DFT results

| Formula | Symmetry | Functional | Atomic volume [Å^3/atom] | experiment |
|---|---|---|---|---|
| SrCrPu2N4 | Cmcm | DFT (r2SCAN) | 15.3 | - |
| V9Fe3Ga4 | Pm | DFT (r2SCAN) | 13.0 | - |
| SrRh4Si3 | P4/mmm | DFT (r2SCAN) | 16.6 | - |
| TiSiTe3 | R-3 | r2SCAN+rVV10 | 28.6 | - |
| NiCrO4 | C2/m | r2SCAN+U | 11.9 | NiCrO4 (Cmcm): volume = 11.57 Å³/atom (diffraction) |
| SrPd2Sn2 | P4/nmm | DFT (r2SCAN) | 23.3 | - |
| NbPd4Al5 | P4/mmm | DFT (r2SCAN) | 14.7 | - |
| ordered La2AsTe0.5Se0.5 | P2/m | r2SCAN+rVV10 | 30.2 | - |